Q: What does HISS give for Ru4Pt2NiAl7 [C2/m]?
A: The calculated bandgap energy is 0.00 eV.

Q: What does HSEsol give for MgVBr<sub>6</sub> [R-3, no. 148] (ε<sub>biax</sub> = +1.5% in the (0001) plane) (remark: doubtful: the run may have ended in a false, metastable or unconverged electronic or spin state)?
A: The calculated bandgap energy is 0.00 eV.

Task: estimate the DSH result for BaZrHf<sub>2</sub>O<sub>7</sub> [C2, no. 5].
Answer: calculated bandgap energy 6.15 eV

Task: estimate the HSE result for In<sub>3</sub>Ga<sub>2</sub>As<sub>3</sub>Sb<sub>2</sub> [I-4m2, no. 119] (-2.4% strain applied along the [100] axis).
Answer: calculated bandgap energy 0.17 eV

Q: What does HSEsol give for Chevrel-phase Mo<sub>3</sub>S<sub>4</sub> (at 6 GPa)?
A: The calculated bandgap energy is 0.00 eV.
Experimentally, Mo3S4 (Mo6PbS8 type, R-3) at ambient pressure has a band gap of 0 eV (a metal, no gap).

Task: estimate the HSE result for K2Cu2CrTe4 [C2/m].
Answer: calculated bandgap energy 0.00 eV

Q: What does HSE give for Zr<sub>2</sub>N<sub>2</sub>Te [P-3m1, no. 164] (under uniaxial strain of +1.5% in the [11-20] direction, other dimensions fixed)?
A: The calculated bandgap energy is 0.00 eV.

Task: estimate the HSE result for In3AuAl3Ge2 [P-62m] (+2.4% biaxial strain in the (10-10) plane, other dimensions held).
Answer: calculated bandgap energy 0.00 eV

Q: What does HSE give for Al<sub>6</sub>Si<sub>5</sub> [R-3c, no. 167] (at 15 GPa)?
A: The calculated bandgap energy is 0.76 eV.

Q: What does HSE give for SrScO<sub>3</sub> [Pm-3m, no. 221]?
A: The calculated bandgap energy is 0.00 eV.

Task: estimate the r²SCAN+rVV10 result for SnTe [Pnma, no. 62] (+1% strain applied along the [010] axis).
Answer: calculated bandgap energy 0.31 eV
In the lab, unstrained SnTe (Fm-3m) shows a band gap of 0.3 eV (0 K).

Q: What does GGA-PBEsol give for Cs<sub>3</sub>NbO<sub>8</sub> [I-42m, no. 121] (using the Rb<sub>3</sub>NbO<sub>8</sub> cell parameters)?
A: The calculated bandgap energy is 2.97 eV.

Task: estimate the vdW-DF-cx result for Sc<sub>8</sub>AsP<sub>3</sub>Te<sub>4</sub> [R-3m, no. 166].
Answer: calculated bandgap energy 0.00 eV

Task: estimate the HSE result for BaPbScNbO<sub>6</sub> [R3, no. 146] (remark: doubtful).
Answer: calculated bandgap energy 4.18 eV

Q: What does SCAN give for Mo4GeC2P [P-6m2]?
A: The calculated bandgap energy is 0.00 eV.

Q: What does optB88-vdW give for antiperovskite Sr3SnO [Pm-3m]?
A: The calculated bandgap energy is 0.00 eV.

Task: estimate the r²SCAN result for RaSb2O6 [P-31m] (+3% biaxial strain in the (0001) plane, other dimensions held).
Answer: calculated bandgap energy 2.93 eV

Task: estimate the GW (G₀W₀@r²SCAN) result for zincblende Si<sub>0.5</sub>Sn<sub>0.5</sub> (ε<sub>biax</sub> = +0.75% in the (111) plane).
Answer: calculated bandgap energy 0.92 eV

Task: estimate the r²SCAN+D3(BJ) result for Sb<sub>2</sub>Ga<sub>2</sub>SSe<sub>5</sub> [P-3m1, no. 164] (+0.5% strain applied along the [11-20] axis).
Answer: calculated bandgap energy 0.00 eV

Task: estimate the HSEsol result for NbMoCr<sub>3</sub>C<sub>2</sub> [Cm, no. 8].
Answer: calculated bandgap energy 0.00 eV

Q: What does r²SCAN+D3(BJ) give for C2H5NO2 [P31] (at 4 GPa)?
A: The calculated bandgap energy is 5.41 eV.
Experimentally, C2H5NO2 (P31) at ambient pressure has an optical gap of 4.86 eV (UV-vis transmission).

Task: estimate the DFT-LDA result for Na4Tl4As3P [P1].
Answer: calculated bandgap energy 0.00 eV

Q: What does GGA-PBEsol give for Sc<sub>3</sub>SiCP<sub>2</sub>N [Pm, no. 6]?
A: The calculated bandgap energy is 0.00 eV.

Task: estimate the GW (G₀W₀@r²SCAN) result for Ba<sub>2</sub>LaBiO<sub>6</sub> [C2/m, no. 12].
Answer: calculated bandgap energy 3.72 eV
Measurements on it find a band gap of 1.6 eV (optical absorption).

Task: estimate the MS1 result for Cu2HgSnS4 [I-42m] (at 8 GPa) (remark: doubtful: the gap is so narrow that the bands may be crossed or inverted).
Answer: calculated bandgap energy 0.06 eV
In the lab, Cu2HgSnS4 (I-42m) at ambient pressure shows a band gap of 0.9 eV (powder, diffuse reflectance).

Q: What does HSE give for Cu<sub>2</sub>C<sub>3</sub>S<sub>3</sub> [P-1, no. 2] (at 9 GPa)?
A: The calculated bandgap energy is 0.00 eV.

Task: estimate the rVV10 result for NaNCO [Cm, no. 8] (using the AgNCO cell parameters).
Answer: calculated bandgap energy 3.89 eV

Q: What does r²SCAN give for Zr<sub>4</sub>N<sub>5</sub> [I4/m, no. 87] (ε<sub>biax</sub> = -0.8% in the (001) plane)?
A: The calculated bandgap energy is 0.00 eV.

Task: estimate the PBE0 result for Ag<sub>2</sub>CdSnS<sub>4</sub> [Ama2, no. 40].
Answer: calculated bandgap energy 1.77 eV

Q: What does r²SCAN give for SrIn<sub>2</sub>SnO<sub>6</sub> [R-3, no. 148] (ε<sub>biax</sub> = +1% in the (0001) plane)?
A: The calculated bandgap energy is 2.80 eV.

Q: What does r²SCAN give for Be<sub>2</sub>Zn<sub>5</sub>Se<sub>2</sub>Te<sub>5</sub> [R3m, no. 160]?
A: The calculated bandgap energy is 1.48 eV.

Q: What does HSE give for Cu<sub>4</sub>Zn<sub>2</sub>SiGeS<sub>8</sub> [C2, no. 5] (under uniaxial strain of +3% in the [010] direction, other dimensions fixed)?
A: The calculated bandgap energy is 2.23 eV.